Simulation summary

With LDA, we obtain for a sheet of TaSnSe4 [P2/m] (2 layers) a DOS at EF of 0.440 states/eV per atom.

With WC+SOC, we obtain for pyrite-type NiS2 [Pa-3] an electronic DOS in a window of about ±0.4 eV centered on the Fermi energy of 0.728 states/eV per atom.

With PBE, we obtain for a (111)-oriented surface of diamond (C) (d_slab = 8.2 Å, hydrogen termination) an ionisation energy of 3.59 eV.

With r2SCAN+D3(BJ), we obtain for an O_i^{0} center in SiO2 [P6322, #182] (36 atoms per supercell) a total magnetization of the cell of 2 μ_B and a maximum atom-resolved spin moment of 1.128 μ_B.

With PET-OMAD-S (machine-learned potential), we obtain for a V_N^{0} center in Ti2AlN [Cmcm, #63] ((10-10) biaxial strain ε = -0.5% (indexed on the ordered crystal's axes), 32 atoms per cell, elemental reference states) a defect formation energy of 4.99 eV.

Calculations on a neutral Mg interstitial in MgZn2S2Se [P3m1] (under +1.5% of biaxial strain in the (0001) plane (on the ordered crystal's own axes), 24-atom cell, from the pure elements) with PBEsol (remark: doubtful: it includes the strain energy of another functional's geometry) yield a defect formation energy of 1.14 eV.

Calculations on the (110) Ru2ZnSi surface [P4/mmm, #123] (t_film = 8.2 Å) with PBE (remark: doubtful: it includes the strain energy of another functional's geometry) yield a surface energy of 1.84 J/m^2.

With r2SCAN+D3(BJ), we obtain for a sheet of GaS [P-6m2] (2 layers) an energy of cleavage of 0.28 J/m^2.

With SevenNet-l3i5 (machine-learned potential), we obtain for Ni2HgSi [P4/mmm, #123] a heat of formation of -0.21 eV/atom.

With PBEsol, we obtain for the (001) AgCu2Sn surface [Cmcm, #63] (t_film = 11.0 Å) a WF of 4.54 eV.

Calculations on the (11-20) surface of NiAs-type CrSb [P63/mmc] (6.0 Å film) with r²SCAN (remark: doubtful: it includes the strain energy of another functional's geometry) yield a surface energy of 1.11 J/m^2.

With PBEsol, we obtain for a C_i^{0} center in orthorhombic RuB2 (24-atom simulation cell, B-rich chemical potentials) a defect formation energy of 5.16 eV.

Calculations on the (11-20) surface of Ni2SbAs [P-6m2] (11.3 Å film) with PBEsol yield a WF of 4.79 eV.

With PET-OMat-S (machine-learned potential), we obtain for ordered Ta0.25Nb0.75As0.25P0.75 [Cm, #8] a heat of formation of -0.88 eV/atom.

Calculations on the (100) ordered InAs0.5Sb0.5 surface [Pmn21, #31] (t_film = 4.5 Å) with HSEsol yield a computed smallest direct gap of 1.980 eV. In the lab, InAs0.5Sb0.5 (alloy, zinc blende, F-43m) shows a band gap of 0.11 eV (film, 5 K, magneto-infrared transmission).

With PBEsol, we obtain for the (110) Cu4OS surface [P-43m, #215] (t_film = 6.4 Å) an E_vac − E_CBM of 4.66 eV.

Calculations on Ca3Ag [Pm-3m, #221] with PW91 yield a mean atomic volume of 32.0 Å3/atom.

Calculations on the (001) orthorhombic PtSi surface (t_film = 11.9 Å) with PBEsol yield a surface energy of 1.72 J/m^2.

With r²SCAN, we obtain for the (10-11) surface of Au2In3Sn [R-3m] (8.0 Å film) a computed energy gap of 0.00 eV.

Calculations on ScCu2InO4 [P-3m1, #164] with PBEsol yield a length of lattice vector a of 3.245 Å and a c lattice constant of 11.42 Å.

With HSE06, we obtain for a neutral S vacancy in Na3TaS4 [P-43m] (32-atom cell) a computed E_LUMO − E_HOMO of 2.307 eV.

With SevenNet-0 (machine-learned potential), we obtain for Li2Zn3Te4 [P-43m] a mean atomic volume of 27.5 Å3/atom.

Calculations on a 2D form of ordered In0.5Ga0.5S0.5Se0.5 [R3m, #160] (3-layer-thick film) with r2SCAN+D3(BJ) (remark: doubtful) yield an ionisation energy of 6.40 eV.

Calculations on ordered Sn0.25Ge0.25Si0.5O2 [P1, #1] with PBE (remark: doubtful) yield a hole effective mass (harmonic mean over directions) of 6.009 m_e.

Calculations on a Zr_Y center in LaYTa2O8 [C2, #5] (1 of 4 replaced) with HSE06 yield a computed widest band gap in the vicinity of the Fermi level of 4.542 eV, a computed E_LUMO − E_HOMO of 0.914 eV, a total magnetization of the cell of 1 μ_B and a maximum atom-resolved spin moment of 0.410 μ_B.

Calculations on the (110) surface of B2 CoFe [Pm-3m] (7.9 Å film) with PBEsol yield a surface energy of 2.66 J/m^2.

With HSE06@PBE, we obtain for ordered InGa0.5Al0.5O3 [R3, #146] a computed widest band gap in the vicinity of the Fermi level of 3.383 eV and a computed E_LUMO − E_HOMO of 3.383 eV.

Calculations on the (110) surface of chalcopyrite CuInSe2 [I-42d] (4.2 Å film) with PBE+D3(BJ)+U (remark: doubtful: it includes the strain energy of another functional's geometry) yield a surface energy of 0.49 J/m^2.

With PBE, we obtain for the (101) ScV4N5 surface [P4/mmm, #123] (t_film = 11.3 Å) (remark: doubtful: the cells may differ in a second way, such as a distortion that only some of them made, so their differences needn't come from the stated change) a surface energy of -0.02 J/m^2.

Calculations on a neutral Cl vacancy (next to 6 K) in CsK3Cl4 [Pm-3m] (32-atom cell) with PBE yield a total magnetization of the cell of 1 μ_B and a maximum atom-resolved spin moment of 0.015 μ_B.

With PBE, we obtain for As substituting for Si in CaPd2Si2 [I4/mmm] (1 in 10) (remark: doubtful: it includes the strain energy of another functional's geometry) a substitution energy of 0.00 eV.

Calculations on ordered YSc0.5AlIn0.5N3 [C2/m, #12] with r²SCAN yield a density ρ of 5.568 g/cc, a nearest-neighbor distance averaged over all atoms of 2.175 Å, a length of lattice vector a of 16.75 Å, a lattice parameter b of 3.182 Å, a c lattice constant of 5.625 Å and a β (conventional cell) of 108.9 deg.